First-principles data

## CrMoO$_6$ in Amm2, #38, +1.5% (001) biaxial strain
r²SCAN results
volume: 14.3 Å³/atom

## HfSSe in P$\bar{3}$m1, #164, +1.5% (0001) biaxial strain
r2SCAN+rVV10 results
lowest optical phonon at the zone centre (negative if imaginary): 15.24 cm⁻¹

## beta-Cu2P2O7 in C2/m, +0.5% biaxial strain in the (100) plane
PBEsol results
remark: not the ground state
volume: 11.1 Å³/atom
expt.: unstrained Cu2P2O7 (C2/m): volume = 10.91 Å³/atom (diffraction)

## Ni$_4$TaTi in F$\bar{4}$3m, #216
PBE results
volume: 12.8 Å³/atom

## O$_5$V$_2$ in C2/m, #12, lattice parameters set to Ta$_2$O$_5$ values
PBE results
mean distance to the nearest neighbour: 1.714 Å
mean distance from the V site to its 5 nearest neighbours: 1.925 Å

## PdPt$_4$ in C2/m, #12
PBEsol results
density of states within about 0.2 eV of the Fermi level: 1.818 states/eV per atom

## Nb in Im$\bar{3}$m, #229, at 12 GPa
EAM (force field) results
volume: 17.0 Å³/atom
expt.: Nb (Im-3m) at ambient pressure: volume = 17.98 Å³/atom (diffraction)

## Ba2InNbO6 in P4/mmm
PBEsol results
density: 6.747 g/cm³
mean distance to the nearest neighbour: 2.174 Å
lattice constant a: 4.121 Å
lattice constant c: 8.383 Å
mean distance from the Nb site to its 2 nearest neighbours: 1.926 Å

## As$_5$Ga$_4$In in R3m, #160, uniaxial [1$\bar{1}$00] strain of -0.8%
PET-OMat-S (machine-learned potential) results
energy relative to the unstrained cell: 0.406 meV/atom
uniaxial stress, positive in tension: -0.669 GPa

## O$_7$PbV$_3$ in P2$_1$/m, #11
r²SCAN results
magnetic moment: 0.27 μB/atom

## N$_2$WZr in P$\bar{6}$m2, #187
BLYP+SOC results
theoretical band gap: 0.00 eV

## Br$_2$Hg in P4$_2$/nmc, #137, -3% (001) biaxial strain
LDA results
theoretical band gap: 1.10 eV
expt.: unstrained Br2Hg (Cmc21): band gap = 3.3 eV

## HgSe$_2$Zn in R3m, #160
HSE06 results
theoretical smallest direct gap: 0.806 eV

## NbP in P63/mmc
PBE results
volume: 16.0 Å³/atom

## Ba3ZrTi2O9 in Amm2
r²SCAN results
electron effective mass: 0.77 m_e

## FeLa$_2$O$_6$Sc in P4/mmm, #123
LDA results
magnetic moment: 0.22 μB/atom